Compound & Symmetry & Case & Method & Remark & Volume [Å³ per atom] & experiment \\
\hline
TiRhCu2Ni2 & Imm2 & - & HSE06 & - & 12.2 & - \\
ζ-C₃V₄ & - & - & HSE06 & - & 9.5 & - \\
SnGeSSe & P21/m & - & rev-vdW-DF2 & - & 24.2 & - \\
ordered KTa₀.₅Nb₀.₅O₃ & Fm3̄m, #225 & - & BEEF-vdW & - & 13.2 & - \\
C40 Si₂Ti & - & P = 4.5 GPa & r2SCAN & - & 13.6 & Si2Ti (Fddd) at ambient pressure: volume = 14.14 Å³/atom (diffraction) \\
Ag₂Se₂SiTe₂Zn & C2, #5 & [100] axis strained uniaxially by +1% & PET-MAD-S 1.6 (machine-learned potential) & - & 26.9 & - \\
ordered Hg₀.₈Zn₀.₂Se₀.₄Te₀.₆ & R3m, #160 & - & r2SCAN & - & 31.7 & - \\
C₂FeZr & P4/nmm, #129 & - & PBEsol & - & 10.0 & - \\
O₃Pb₂Zn & P3̄m1, #164 & - & PBEsol & - & 14.5 & - \\
CrRuPd6 & P4/mmm & - & HSE06 & doubtful & 15.0 & - \\
RhTeBr & C2/m & - & PET-OMat-S+D3(BJ) (machine-learned potential) & - & 23.8 & - \\
ordered BaMg₀.₅Hg₀.₅As₂ & I4̄m2, #119 & - & r2SCAN & - & 27.0 & - \\
V2WMn2 & R-3m & - & r2SCAN & - & 12.6 & - \\
Pt₂Se₆Sn & C2/m, #12 & - & rev-vdW-DF2 & - & 23.5 & - \\
ordered GaI₀.₅Br₀.₅ & C2/m, #12 & (001) biaxial strain, ε = -0.8% & PET-MAD-S 1.6+D3(BJ) (machine-learned potential) & - & 33.7 & - \\
BiSe2 & P-1 & at 3 GPa & r2SCAN+D3(BJ) & - & 26.8 & - \\
ordered Cs₀.₅Rb₁.₅PBr₅ & Pmm2, #25 & P = 1 GPa & HSE06 & - & 34.9 & - \\
Al₂AsIn₄P₃Sb₂ & R3, #146 & (101̄0) biaxial strain, ε = -2.25% & r2SCAN & - & 26.3 & - \\
BiSbTi₂ & R3̄m, #166 & - & HSE06 & - & 22.2 & - \\
CdGeNa₂Se₂Te₂ & Fmm2, #42 & - & PBEsol & - & 31.9 & - \\
AlCuO₂ & R3m, #160 & - & rigid-ion Morse (force field) & - & 9.3 & AlCuO2 (R-3m): volume = 10.04 Å³/atom (diffraction) \\
MgV2O5 & Cmcm & at 6 GPa & PBEsol & - & 11.9 & - \\
Sr3CaZr4O12 & P-42m & - & HSE06 & - & 13.7 & - \\
HfMo₅ & Cmmm, #65 & - & PBEsol & - & 16.0 & - \\